1. monoclinic HgPdSe<sub>2</sub> (C2/m): optB86b-vdW magnetic moment per atom 0.00 Bohr magnetons per atom
2. tetragonal BeF<sub>5</sub>Li<sub>3</sub> (P-42<sub>1</sub>m): r2SCAN magnetic moment per atom 0.00 Bohr magnetons per atom
3. monoclinic Br<sub>4</sub>CaSn (C2/m): r2SCAN+rVV10 magnetic moment per atom 0.00 Bohr magnetons per atom
4. tetragonal FeGa<sub>2</sub>Se<sub>4</sub> (I-42m): r2SCAN magnetic moment per atom 0.00 Bohr magnetons per atom
5. orthorhombic C<sub>2</sub>TaV<sub>2</sub> (Cmcm): r2SCAN magnetic moment per atom 0.00 Bohr magnetons per atom
6. tetragonal CdFe<sub>2</sub>S<sub>4</sub> (I-4): r2SCAN+rVV10 magnetic moment per atom 0.00 Bohr magnetons per atom
7. tetragonal CdNa<sub>2</sub>O<sub>4</sub>Si (I-42m): r2SCAN magnetic moment per atom 0.00 Bohr magnetons per atom
8. hexagonal I<sub>4</sub>TlY (P-62m): r2SCAN magnetic moment per atom 0.00 Bohr magnetons per atom
9. RbGeI3 (Pm-3m): r2SCAN magnetic moment per atom 0.00 Bohr magnetons per atom
10. tetragonal AuIn<sub>2</sub>Mn<sub>2</sub>Ni<sub>3</sub> (P-4m2): r2SCAN magnetic moment per atom 1.18 Bohr magnetons per atom
11. BaSbCl (Pnma): HSEsol magnetic moment per atom 0.00 Bohr magnetons per atom
12. KNa2AsS4 (I-42m): HSEsol magnetic moment per atom 0.00 Bohr magnetons per atom
13. triclinic B<sub>2</sub>BaO<sub>4</sub> (P-1): r2SCAN magnetic moment per atom 0.00 Bohr magnetons per atom
14. Ba2FeMoO6 (P63mc): r2SCAN magnetic moment per atom 0.40 Bohr magnetons per atom; vs experiment: Ba2FeMoO6 (Fm-3m): saturation moment per atom = 0.36 μB (powder, SQUID magnetometry)
15. hexagonal S<sub>2</sub>TiV (P6<sub>3</sub>/mmc): r2SCAN magnetic moment per atom 0.00 Bohr magnetons per atom
16. triclinic AlCu<sub>4</sub>F<sub>15</sub>K<sub>4</sub> (P-1): r2SCAN magnetic moment per atom 0.00 Bohr magnetons per atom
17. rhombohedral Cl<sub>2</sub>Hf<sub>2</sub>S (R-3m): r2SCAN+rVV10 magnetic moment per atom 0.00 Bohr magnetons per atom
18. monoclinic InKS<sub>4</sub>Sn (P2<sub>1</sub>/m): PBE magnetic moment per atom 0.00 Bohr magnetons per atom
19. triclinic FeSnTe<sub>2</sub> (P-1): PBE magnetic moment per atom 0.00 Bohr magnetons per atom
20. Li3BaMg (I4mm): r2SCAN magnetic moment per atom 0.00 Bohr magnetons per atom
21. tetragonal N<sub>2</sub>O<sub>2</sub>ThW (I4<sub>1</sub>): r2SCAN+rVV10 magnetic moment per atom 0.00 Bohr magnetons per atom
22. cubic AlInN<sub>2</sub>Ti<sub>6</sub> (Fm-3m): r2SCAN magnetic moment per atom 0.00 Bohr magnetons per atom
23. orthorhombic Bi<sub>4</sub>Cd<sub>3</sub>K<sub>2</sub> (Cmce): r2SCAN+rVV10 magnetic moment per atom 0.00 Bohr magnetons per atom
24. NiSi(OH)6 (R3): r2SCAN+U+rVV10 (remark: the magnetic order is undecided) magnetic moment per atom 0.14 Bohr magnetons per atom